Calculated properties

When sodalite-type Li4Be3(AsO4)3Cl is calculated with DFT (r2SCAN), the average volume per atom is 12.1 Å^3/atom. In experiments on it, the volume is 12.15 Å³/atom (298 K, diffraction).

When manganese platinum oxide (MnPt3O8) (space group R-3m) is calculated with r2SCAN+rVV10, the average volume per atom is 11.5 Å^3/atom.

We ran DFT (r2SCAN) on CaMn3V4O12 (space group Im-3) and found that its average volume per atom is 10.0 Å^3/atom.

We ran r2SCAN+rVV10 on Cu2MgGeTe4 (space group I-42m) and found that its average volume per atom is 28.0 Å^3/atom.

When rubidium vanadium chloride (RbVCl3) (space group P63/mmc) is calculated with r2SCAN+U+rVV10, the average volume per atom is 25.2 Å^3/atom. Experiment gives it a volume of 25.77 Å³/atom (diffraction).

When Tl3BS3 (space group P21/m) is calculated with DFT (r2SCAN), the average volume per atom is 26.0 Å^3/atom. As measured, it has a volume of 24.98 Å³/atom (diffraction).

We ran DFT (r2SCAN) on NaSr3SbO6 (space group R-3c) and found that its average volume per atom is 14.5 Å^3/atom.

When lanthanum pentaphosphide (LaP5) (space group P21/m) is calculated with DFT (r2SCAN), the average volume per atom is 21.9 Å^3/atom.

We ran DFT (r2SCAN) on cadmium zinc sulfide (CdZn2S3) (space group Cc) and found that its average volume per atom is 21.3 Å^3/atom.

When ytterbium zinc phosphide (YbZn2P2) (space group P-3m1) is calculated with DFT (r2SCAN), the average volume per atom is 18.4 Å^3/atom. Experiment gives YbZn2P2 (P-3m1) a volume of 19.02 Å³/atom (diffraction).

When ZnSiAsP (space group Cc) is calculated with DFT (r2SCAN), the average volume per atom is 20.1 Å^3/atom.

When Heusler LuPd2Sn is calculated with DFT (r2SCAN), the average volume per atom is 18.5 Å^3/atom. In experiments on it, the volume is 18.34 Å³/atom (diffraction).

We ran DFT (r2SCAN) on strontium palladium oxide (Sr2Pd3O8) (space group R-3m) and found that its average volume per atom is 14.0 Å^3/atom.

When KMgP3O9 (space group P-6c2) is calculated with DFT (r2SCAN), the average volume per atom is 13.3 Å^3/atom. When KMgP3O9 (P-6c2) is measured, the volume is 13.19 Å³/atom (diffraction).

When Ba2YbSbO6 (space group Fm-3m) is calculated with DFT (r2SCAN), the average volume per atom is 14.7 Å^3/atom. Measurements on it find a volume of 14.65 Å³/atom (diffraction).

When lanthanum erbium sulfide (LaEr3S6) (space group P21/m) is calculated with DFT (r2SCAN), the average volume per atom is 23.5 Å^3/atom.

When C4H3AgN2O (space group P21/c) is calculated with r2SCAN+rVV10, the average volume per atom is 9.8 Å^3/atom. In experiments on it, the volume is 10.41 Å³/atom (298 K, diffraction).

We ran DFT (r2SCAN) on strontium magnesium palladium oxide (Sr3MgPdO6) (space group R-3c) and found that its average volume per atom is 13.4 Å^3/atom.

When ytterbium palladium hydride (YbPdH3) (space group Pm-3m) is calculated with DFT (r2SCAN), the average volume per atom is 10.1 Å^3/atom.

When ordered FeAs0.5P1.5 (space group Pm) is calculated with DFT (r2SCAN), the average volume per atom is 13.2 Å^3/atom.

When strontium platinum oxide (Sr3PtO6) (space group R-3) is calculated with DFT (r2SCAN), the average volume per atom is 16.0 Å^3/atom.

We ran DFT (r2SCAN) on BaCdPF (space group P4/nmm) and found that its average volume per atom is 22.5 Å^3/atom.

When CeO (space group Fm-3m) is calculated with DFT (r2SCAN), the average volume per atom is 15.7 Å^3/atom.

When Mn3SiO4F2 (space group Pnma) is calculated with r2SCAN+U, the average volume per atom is 12.1 Å^3/atom.